Crystal; Symmetry; System; experiment; Theory; Remark; Calculated electronic band gap [eV]
orthorhombic LaLuO3; -; under uniaxial strain of +2% in the [100] direction; LaLuO3 (Pnma): optical gap 5.6 eV (at an unstated temperature, on a single crystal); rev-vdW-DF2; -; 4.50
Cd2Ir; Fm-3m; -; -; hybrid DFT (HSE06); -; 0.00
Ga5PSb4; Imm2; constrained to the In5PSb4 lattice; -; hybrid DFT (HSE06); -; 0.00
CdCl3Cs; P63/mmc; constrained to the FrCdCl3 lattice; CdCl3Cs (hexagonal perovskite, P63/mmc): optical gap 5.13 eV (nanostructure, diffuse reflectance UV-vis); DD-r²SCANH; -; 7.06
Lu2Se3; P-3m1; -; -; hybrid DFT (HSE06); -; 2.72
AgMnPt; I4mm; -; -; hybrid DFT (HSE06); -; 0.00
Ta2VW; P4/mmm; -; -; HISS+SOC; -; 0.00
O8PtS2; C2/m; -; -; r²SCAN+D3(BJ); doubtful: it relaxed to a cell whose proportions differ from the given one's by over 8%; 2.25
Ag2BGaS4; I-4; -; -; DD-r²SCANH; -; 3.12
2H-Te2W; P63/mmc; under uniaxial strain of +1.6% in the [0001] direction; Te2W (1T'): band gap 0.06 eV (monolayer, film, epitaxial, approximate, spin-orbit gap, STS and ARPES); vdW-DF-cx; -; 0.76
BeMg3S3Se; R3m; -; -; DFT-LDA; -; 2.54
BiRhI6; C2; -0.75% uniaxial strain along [100]; -; r²SCANh; -; 1.83